First-principles data

At the TPSS level, simple cubic Bi shows a bulk modulus of 50 GPa. Measurements on Bi (R-3m) find a bulk modulus of 31.3 GPa (cast). According to r2SCAN, h-WO3 (P6/mmm) has a bulk modulus of 195 GPa. In the lab, WO3 (P21/c) shows a bulk modulus of 27 GPa. At the PET-MAD-S 1.6+D3(BJ) (machine-learned potential) level, wurtzite AlN (P63mc) shows a bulk modulus of 199 GPa. Measurements on AlN (P63mc) find a bulk modulus of 210 GPa (wurtzite, 300 K, adiabatic, derived from single-crystal stiffnesses). At the PBE+U level, Cs2LiFeF6 (P-3m1) shows a bulk modulus of 26 GPa. According to RPBE, ZrSnO3 (Pm-3m) has a bulk modulus of 147 GPa. At the PET-OMat-S (machine-learned potential) level, AlNiFeAg (F-43m) shows a bulk modulus of 133 GPa. According to CHGNet 0.3.0 (machine-learned potential), cubic CsSrBr3 (Pm-3m) has a bulk modulus of 13 GPa. At the MACE-MPA-0 (machine-learned potential) level, Al3Cu3Co (Imm2) shows a bulk modulus of 120 GPa. According to MACE-MPA-0 (machine-learned potential), NbTa2HfN4 (P3m1) (P3m1 site ordering, fraction of unlike pairs = 10%) has a bulk modulus of 329 GPa. According to LDA, face-centered cubic Cu (remark: doubtful) has a bulk modulus of 201 GPa. As measured, it has a bulk modulus of 140 GPa (cold-drawn). According to PET-OMAD-S (machine-learned potential), RbH (Fm-3m) (using the CsH cell parameters) has a bulk modulus of 6 GPa. Measurements on RbH (Fm-3m) find a bulk modulus of 10 GPa (powder, high-pressure X-ray diffraction). According to PET-OMat-S (machine-learned potential), HgCdSTe (P2) has a bulk modulus of 28 GPa. According to PET-MAD-S 1.6 (machine-learned potential), NbTaN2 (P-6) has a bulk modulus of 265 GPa. According to PET-OMat-S (machine-learned potential), Sn2Ge5C (R3m) has a bulk modulus of 59 GPa. At the optB88-vdW level, hexagonal close-packed Al shows a bulk modulus of 63 GPa. In experiments on Al (Fm-3m), the bulk modulus is 70 GPa. At the PET-OMat-S (machine-learned potential) level, PbSi4C5 (P3m1) shows a bulk modulus of 168 GPa. According to SevenNet-l3i5 (machine-learned potential), Ca4ZnO5 (R-3m) has a bulk modulus of 111 GPa. According to PBEsol, GaAlSbAs (Cm) has a bulk modulus of 59 GPa. At the PBEsol level, YSc2AlN4 (P2/m) shows a bulk modulus of 201 GPa. At the PET-MAD-S 1.6 (machine-learned potential) level, NbTa7 (Im-3m) shows a bulk modulus of 132 GPa. At the MACE-MPA-0 (machine-learned potential) level, Cu7InO4 (P2/m) shows a bulk modulus of 67 GPa. According to MACE-MPA-0 (machine-learned potential), CsCl-type HgLa (Pm-3m) has a bulk modulus of 48 GPa. At the PET-OMAD-S (machine-learned potential) level, Ta2NbTiSi4 (Pmm2) shows a bulk modulus of 166 GPa. According to r2SCAN, Ga2NP (P-4m2) has a bulk modulus of 127 GPa.